Formula, Symmetry, System, experimental value, Functional, Remark, Result
Al2In4P3Sb3, Cm, +2.4% uniaxial strain along [100], -, PET-OMat-S (machine-learned potential), -, mean atomic volume 29.2 Å³ per atom
MnCdAgF6, C2/c, -, -, DFT (r2SCAN), -, highest spin magnetic moment among all atomic sites 3.780 Bohr magnetons
TaC, P63/mmc, -, -, DFT-PBE, -, average DOS within approximately ±0.2 eV of the Fermi level 0.433 states/eV per atom
SnMg2SiO6, R3, -3% uniaxial strain along [0001], -, DFT-PBEsol, -, CBM effective mass 0.38 m₀
MgNaHBr2, Pmmm, -, -, PBE+D3(BJ), -, calculated direct band gap 3.996 eV
NiPtFeMn, Pmmm, "+2.4% biaxial strain in the (010) plane, other dimensions held", -, SevenNet-l3i5 (machine-learned potential), -, "strain energy E_s 16.58 meV atom⁻¹; average in-plane normal stress (+ tensile, − compressive) 7.928 GPa"
Al4Ti8CN3, P-3m1, -, -, WC, -, average DOS within approximately ±0.4 eV of the Fermi level 0.444 states/eV per atom
ordered Zr0.5Ti0.5Si2, F222, -1.6% biaxial strain in the (010) plane, -, optB86b-vdW, -, "average DOS within approximately ±0.2 eV of the Fermi level 0.352 states/eV per atom; strain energy E_s 10.60 meV atom⁻¹; average in-plane normal stress (+ tensile, − compressive) -6.966 GPa"
CFTSe, Fmm2, -, -, MACE-MPA-0 (machine-learned potential), -, mean atomic volume 23.6 Å³ per atom
MnInO3, P6_3/mmc, spins ferromagnetic, -, DFT-PBEsol, -, formation energy per atom -1.65 eV/atom
Ti2CN, R-3m, -, -, DFT (LDA), -, lattice constant a 2.982 angstrom; unit-cell parameter c 14.65 angstrom; density ρ 5.377 g/cm³; nearest-neighbor distance averaged over all atoms 2.109 angstrom
ordered EuTe0.5Se0.5, R-3m, -, -, SevenNet-0 (machine-learned potential), -, incompressibility 35 GPa
InGaSSe, -, sheet, -, GLLB-SC, -, CBM effective mass 0.24 m₀
wurtzite gallium nitride, -, -, "C33 398 GPa (wurtzite), C44 105 GPa (wurtzite, single crystal, bulk), Poisson's ratio 0.23 (wurtzite), microindentation hardness 12 GPa (300 K), longitudinal speed of sound 7.8 km/s (from the single-crystal elastic constants), transverse speed of sound 4.444 km/s (single crystal, average of measured single-crystal elastic constants)", DFT-PBEsol, -, elastic stiffness c33 382.9 GPa; elastic stiffness c44 92.21 GPa; Poisson's ratio (Voigt–Reuss–Hill average) 0.259; empirical Vickers hardness estimate 16.34 GPa; v_L (polycrystal) 7.375 km s⁻¹; polycrystalline transverse sound velocity 4.205 km s⁻¹
MoHfSe2Te2, -, sheet, -, DFT-PBE, doubtful, work function φ 5.01 eV
fluorite-type platinum dialuminide, Fm-3m, "+2% biaxial strain in the (001) plane, other dimensions held", "unstrained PtAl2 (Fm-3m): band gap 0 eV (a metal, no gap)", DFT-PBEsol, -, calculated band-gap energy 0.00 eV